Pd$_{13}$In$_3$ in Amm2, #38, point defect Cd$_{\mathrm{In}}$ (next to 1 In and 11 Pd), substituted fraction x = 1/6; r2SCAN meta-GGA; density of states N(E) averaged over approximately E$_F$ ± 0.4 eV: 0.784 states/eV per atom
MgYAuCu, (110) film, about 7 Å thick; r2SCAN meta-GGA; E$_{vac}$ − E$_F$: 3.35 eV
ZrTa$_3$C$_4$ in Pmmm, #47; r2SCAN+SOC; density of states N(E) averaged over approximately E$_F$ ± 0.4 eV: 0.307 states/eV per atom
orthorhombic AgCNS in Pnnm; optB88-vdW; calculated widest DOS gap near the Fermi level E$_F$: 2.164 eV; calculated HOMO-LUMO gap: 2.164 eV [lab value: AgCNS (C2/c): band gap = 3.4 eV (powder, nanostructure, diffuse reflectance)]
monoclinic lanthanum oxyorthosilicate, point defect Br$_{\mathrm{O}}$ (site 4 of 5), substituted fraction x = 1/40; TASK; calculated widest DOS gap near the Fermi level E$_F$: 5.039 eV; calculated HOMO-LUMO gap: 0.623 eV [lab value: La2SiO5 (P21/c): optical gap = 4.94 eV (undoped, indirect Tauc plot, diffuse reflectance)]
CdSnSb$_2$, slab cut parallel to the (110) plane, thickness ≈ 14 Å; HSEsol; calculated band gap: 0.59 eV
Au$_3$Ag$_5$In$_4$ in P3m1, #156, point defect Au$_{\mathrm{Ag}}^{×}$ (next to 6 Ag and 6 In), 48-atom simulation cell, with respect to the elemental phases; r2SCAN meta-GGA; defect formation enthalpy ΔH$_f$: -0.33 eV
ordered Na$_{0.5}$Li$_{0.5}$HS in C2, #5; HSE06 hybrid DFT; calculated widest DOS gap near the Fermi level E$_F$: 4.485 eV; calculated HOMO-LUMO gap: 4.485 eV